First-principles data

| Formula | Symmetry | System | Functional | Computed widest gap near the Fermi level [eV] | Computed gap between filled and empty levels [eV] | measured |
|---|---|---|---|---|---|---|
| MgBi2O6 | P42/mnm | S substituting for O (site 1 of 2), 1 in 24 | DFT-HSE06 | 0.489 | 0.489 | undoped MgBi2O6 (P42/mnm): optical gap = 1.8 eV (diffuse reflectance) |
| ilmenite-type magnesium metagermanate | R-3 | - | revM06 | 8.297 | 8.297 | MgGeO3 (Pbca): optical gap = 5.68 eV (polycrystal, 295 K, diffuse reflectance) |